{"formula": "Sr2ZrIrO6", "sg": "C2/m", "case": "at 6 GPa", "xc": "r2SCAN", "lattice constant a [Å]": 9.742, "lattice constant b [Å]": 5.607, "lattice constant c [Å]": 5.696, "density [g/cm³]": 7.280, "mean distance to the nearest neighbour [Å]": 2.093, "shortest distance from O to its first shell of neighbours [Å]": 1.973}
{"formula": "Zr4Ga2S", "sg": "C2/m", "xc": "r2SCAN", "lattice constant a [Å]": 11.03, "lattice constant b [Å]": 3.790, "lattice constant c [Å]": 7.895, "density [g/cm³]": 6.523, "mean distance to the nearest neighbour [Å]": 2.512, "β of the conventional cell [°]": 124.2}
{"formula": "CTe2", "sg": "Cmce", "case": "external pressure of 4 GPa", "xc": "r2SCAN+D3(BJ)", "lattice constant a [Å]": 5.977, "lattice constant b [Å]": 5.798, "lattice constant c [Å]": 8.759, "density [g/cm³]": 5.847, "mean distance to the nearest neighbour [Å]": 1.917, "mean distance from the Te site to its first shell of neighbours [Å]": 1.917}
{"formula": "Sc2SeTe2", "sg": "R3m", "xc": "r2SCAN+rVV10", "lattice constant a [Å]": 4.030, "lattice constant c [Å]": 59.64, "density [g/cm³]": 5.037, "mean distance to the nearest neighbour [Å]": 2.811, "shortest distance from Se to its first shell of neighbours [Å]": 2.631, "longest distance from Se to its first shell of neighbours [Å]": 2.882}
{"formula": "CaCoSb2", "sg": "P4/nmm", "case": "external pressure of 6 GPa", "xc": "r2SCAN", "lattice constant a [Å]": 4.227, "lattice constant c [Å]": 9.546, "density [g/cm³]": 6.669, "mean distance to the nearest neighbour [Å]": 2.773}
{"formula": "Ru3Pt2Ag", "sg": "Cm", "xc": "r2SCAN", "lattice constant a [Å]": 14.36, "lattice constant b [Å]": 2.724, "lattice constant c [Å]": 4.788, "density [g/cm³]": 15.06, "mean distance to the nearest neighbour [Å]": 2.640, "β of the conventional cell [°]": 109.4}
{"formula": "Ti6Al3C2N", "sg": "P6322", "case": "-0.75% biaxial strain in the (0001) plane", "xc": "r2SCAN", "lattice constant a [Å]": 5.225, "lattice constant c [Å]": 13.66, "density [g/cm³]": 4.176, "mean distance to the nearest neighbour [Å]": 2.275, "shortest distance from Al to its first shell of neighbours [Å]": 2.849, "longest distance from Al to its first shell of neighbours [Å]": 3.018}
{"formula": "SnSiTe3", "sg": "P-31m", "case": "+0.75% biaxial strain parallel to (0001)", "xc": "r2SCAN+rVV10", "lattice constant a [Å]": 7.168, "lattice constant c [Å]": 7.159, "density [g/cm³]": 5.522, "mean distance to the nearest neighbour [Å]": 2.595, "shortest distance from Si to its first shell of neighbours [Å]": 2.324, "longest distance from Si to its first shell of neighbours [Å]": 2.519}
{"formula": "Ruddlesden-Popper Ca3Ti2O7", "xc": "r2SCAN", "lattice constant a [Å]": 19.46, "lattice constant b [Å]": 5.416, "lattice constant c [Å]": 5.454, "density [g/cm³]": 3.789, "mean distance to the nearest neighbour [Å]": 2.035, "shortest distance from O to its first shell of neighbours [Å]": 1.932, "experimental value": "a = 19.507 Å (295 K, powder XRD, on the paper's own axes), density 3.75 g/cm³ (annealed at 1200 C)"}
{"formula": "Ni2PtAl3", "sg": "P3m1", "xc": "r2SCAN", "lattice constant a [Å]": 2.771, "lattice constant c [Å]": 12.09, "density [g/cm³]": 8.124, "mean distance to the nearest neighbour [Å]": 2.466, "shortest distance from Ni to its first shell of neighbours [Å]": 2.412, "longest distance from Ni to its first shell of neighbours [Å]": 2.771}
{"formula": "ordered Sr2.5Ca0.5Cd2", "sg": "P4/mmm", "xc": "r2SCAN", "lattice constant a [Å]": 4.053, "lattice constant c [Å]": 21.99, "density [g/cm³]": 4.265, "mean distance to the nearest neighbour [Å]": 3.537, "shortest distance from Ca to its first shell of neighbours [Å]": 4.053, "longest distance from Ca to its first shell of neighbours [Å]": 4.154}
{"formula": "Ir3CuZn4", "sg": "Fmmm", "xc": "r2SCAN", "lattice constant a [Å]": 5.985, "lattice constant b [Å]": 5.997, "lattice constant c [Å]": 11.94, "density [g/cm³]": 13.97, "mean distance to the nearest neighbour [Å]": 2.585}
{"formula": "LuBiO4", "sg": "P2_1/c", "case": "[001] axis strained uniaxially by -1%", "xc": "HSE06", "lattice constant a [Å]": 7.708, "lattice constant b [Å]": 5.383, "lattice constant c [Å]": 7.587, "density [g/cm³]": 9.520, "mean distance to the nearest neighbour [Å]": 2.086, "shortest distance from Bi to its first shell of neighbours [Å]": 2.037}
{"formula": "Mg4Pd2GaAl", "sg": "P-6m2", "xc": "r2SCAN", "lattice constant a [Å]": 4.380, "lattice constant c [Å]": 8.629, "density [g/cm³]": 4.711, "mean distance to the nearest neighbour [Å]": 2.700}
{"formula": "Co3Ni4", "sg": "I4/mmm", "xc": "PBEsol", "lattice constant a [Å]": 2.438, "lattice constant c [Å]": 24.38, "density [g/cm³]": 9.434, "mean distance to the nearest neighbour [Å]": 2.438, "shortest distance from Ni to its first shell of neighbours [Å]": 2.438, "longest distance from Ni to its first shell of neighbours [Å]": 2.472}
{"formula": "Co3Ni", "sg": "P-6m2", "xc": "PBEsol", "lattice constant a [Å]": 2.454, "lattice constant c [Å]": 7.946, "density [g/cm³]": 9.436, "mean distance to the nearest neighbour [Å]": 2.435}
{"formula": "HgBr2", "sg": "Cmc2_1", "case": "external pressure of 1.5 GPa", "xc": "r2SCAN+D3(BJ)", "remark": "doubtful", "lattice constant a [Å]": 4.214, "lattice constant b [Å]": 6.832, "density [g/cm³]": 6.839, "mean distance to the nearest neighbour [Å]": 2.532, "shortest distance from Br to its first shell of neighbours [Å]": 2.532, "longest distance from Br to its first shell of neighbours [Å]": 2.533, "experimental value": "HgBr2 (Cmc21): a = 4.628, b = 6.802, c = 12.476 Å (diffraction, on the paper's own axes); HgBr2 (Cmc21) at ambient pressure: density 6.053 g/cm³ (given as specific gravity)"}
{"formula": "ordered RbO4I0.5Br0.5", "sg": "I-4m2", "case": "external pressure of 7.5 GPa", "xc": "HSE06", "lattice constant a [Å]": 5.375, "lattice constant c [Å]": 13.34, "density [g/cm³]": 4.359, "mean distance to the nearest neighbour [Å]": 1.848, "shortest distance from Rb to its first shell of neighbours [Å]": 2.666, "longest distance from Rb to its first shell of neighbours [Å]": 3.120}
{"formula": "AgNCO", "sg": "Cmcm", "case": "external pressure of 8 GPa", "xc": "r2SCAN+D3(BJ)", "lattice constant a [Å]": 3.058, "lattice constant b [Å]": 11.17, "lattice constant c [Å]": 5.613, "density [g/cm³]": 5.192, "mean distance to the nearest neighbour [Å]": 1.429, "shortest distance from O to its first shell of neighbours [Å]": 1.240, "experimental value": "AgNCO (Cmcm): a = 3.88, b = 10.752, c = 5.804 Å (crystal structure redetermination, on the paper's own axes); AgNCO (orthorhombic, Cmcm) at ambient pressure: density 4.107 g/cm³ (single crystal, X-ray density, X-ray diffraction)"}
{"formula": "O'3-NaNiO2", "sg": "C2/m", "case": "+1.5% biaxial strain in the (001) plane", "xc": "r2SCAN", "lattice constant a [Å]": 5.405, "lattice constant b [Å]": 2.871, "lattice constant c [Å]": 5.511, "density [g/cm³]": 4.744, "mean distance to the nearest neighbour [Å]": 2.012, "shortest distance from Na to its first shell of neighbours [Å]": 2.316, "experimental value": "NaNiO2 (C2/m): a = 5.319, b = 2.845, c = 5.583 Å (Rietveld refinement of powder X-ray and neutron diffraction, on the paper's own axes); unstrained NaNiO2 (monoclinic low-temperature form, C2/m): density 4.72 g/cm³"}
{"formula": "Cu3Au-type PtNi3", "xc": "r2SCAN", "lattice constant a [Å]": 3.624, "density [g/cm³]": 12.95, "mean distance to the nearest neighbour [Å]": 2.562, "shortest distance from Pt to its first shell of neighbours [Å]": 2.562, "longest distance from Pt to its first shell of neighbours [Å]": 2.562, "experimental value": "a = 3.67 Å (cP4)"}
{"formula": "Zr5Bi", "sg": "Cmmm", "xc": "r2SCAN", "lattice constant a [Å]": 4.473, "lattice constant b [Å]": 14.45, "lattice constant c [Å]": 4.330, "density [g/cm³]": 7.891, "mean distance to the nearest neighbour [Å]": 3.113}
{"formula": "FeCo3Pd", "sg": "Imm2", "xc": "PBEsol", "lattice constant a [Å]": 2.575, "lattice constant b [Å]": 3.466, "lattice constant c [Å]": 12.94, "density [g/cm³]": 9.754, "mean distance to the nearest neighbour [Å]": 2.450}
{"formula": "PtAg3Cu4", "sg": "Pmm2", "xc": "r2SCAN", "lattice constant a [Å]": 3.849, "lattice constant b [Å]": 3.973, "lattice constant c [Å]": 7.424, "density [g/cm³]": 11.30, "mean distance to the nearest neighbour [Å]": 2.630, "shortest distance from Pt to its first shell of neighbours [Å]": 2.611}